## AgNCO (No. 63), +1.6% biaxial strain in the (010) plane
RS-DDH results
computed bandgap energy: 4.04 eV
experiment: unstrained AgNCO (Cmcm): optical gap 4.0 eV (optical)

## TiPtS2Te2 (P3m1), on the lattice of SnPtS2Te2
DFT-HSE06 results
computed bandgap energy: 0.00 eV

## Hg3ZnTe4 (Pm)
DFT-HSE06 results
computed bandgap energy: 0.39 eV

## GaCoHfMg (No. 216)
PBEsol+DMFT results
computed bandgap energy: 0.00 eV

## stannous oxide (No. 31), +1.5% shear strain between [100] and [010]
HISS results
computed bandgap energy: 2.39 eV
experiment: unstrained SnO (P4/nmm): band gap 0.7 eV

## Sc2MgSiO6 (No. 146)
HISS results
computed bandgap energy: 7.56 eV

## NiCoO3 (No. 148)
PBEsol+DMFT results
computed bandgap energy: 0.00 eV

## CuRu7 (No. 35)
DFT-r2SCAN results
computed bandgap energy: 0.00 eV

## SnZr2 (No. 65)
DFT-HSE06 results
computed bandgap energy: 0.00 eV

## W6PtAl (Pm-3), on the lattice of Nb6PtAl
HSE12s results
computed bandgap energy: 0.00 eV

## SnInF5 (No. 71), -1.5% biaxial strain in the (001) plane
DFT-HSE06 results
computed bandgap energy: 2.97 eV

## CuPtBa (No. 187)
DFT-HSE06 results
computed bandgap energy: 0.00 eV

## AlGaS2Se (No. 8), +2.4% uniaxial strain along [010], other dimensions held
DFT-r2SCAN results
computed bandgap energy: 2.33 eV

## beta-gallium(II) sulfide (No. 194)
HSE06+D3(BJ) results
computed bandgap energy: 2.42 eV
experiment: band gap 2.5 eV

## ordered GaTe0.25Se0.75 (No. 6)
MS-B86bl results
computed bandgap energy: 0.59 eV

## Ba2LaRuO6 (R-3), +2% uniaxial strain along [11-20], other dimensions held
DFT-r2SCAN results
remark: not the ground state
computed bandgap energy: 0.99 eV

## FeNbAs (No. 216)
DD-RSH-CAM results
computed bandgap energy: 1.23 eV

## B1 calcium telluride, -3.6% biaxial strain in the (001) plane, other dimensions held
PBEsol0 results
computed bandgap energy: 2.59 eV
experiment: unstrained CaTe (Fm-3m): optical gap 4.1 eV

## SiSeS (No. 10)
MGGAC results
computed bandgap energy: 1.42 eV

## AgMnSc2C (No. 123), +1.5% uniaxial strain along [001]
r²SCAN+rVV10 results
computed bandgap energy: 0.00 eV

## ZnFe2MnN (No. 123), +2% biaxial strain in the (110) plane
DFT (LDA) results
computed bandgap energy: 0.00 eV

## Sn3HgPb2Se6 (No. 12), -3% uniaxial strain along [010], other dimensions held
DFT-PBEsol results
computed bandgap energy: 0.00 eV

## silver hexathiohypodiphosphate (No. 44)
HSEsol results
computed bandgap energy: 0.00 eV

## IrLiRb2Br6 (No. 164), on the lattice of Cs2LiIrBr6
DFT-r2SCAN results
computed bandgap energy: 2.04 eV

## RhAlF6 (No. 148), -3% uniaxial strain along [1-100]
DFT (LDA) results
computed bandgap energy: 1.71 eV

## ordered Mg0.75Cd0.25Se (No. 166)
revPBE0+SOC results
computed bandgap energy: 2.54 eV

## BaSrCa2O4 (Cmmm)
DD-r²SCANH results
computed bandgap energy: 5.36 eV

## Au2YMg (No. 225)
HISS results
computed bandgap energy: 0.00 eV

## TiHfGe2C4 (No. 156), on the lattice of HfTiSi2C4
AM05 results
computed bandgap energy: 1.14 eV

## Al2GaN3 (No. 44), +1% biaxial strain in the (001) plane
DFT-HSE06 results
computed bandgap energy: 4.55 eV
experiment: Al2GaN3 (alloy, P63mc): band gap 4.87 eV (film, optical transmittance and reflectance)

## Al3Ag2LiO6 (No. 12), on the lattice of LiAg2Ga3O6
optB88-vdW results
computed bandgap energy: 1.91 eV

## ordered Hf0.75Ti0.25C (No. 47)
LAK results
computed bandgap energy: 0.00 eV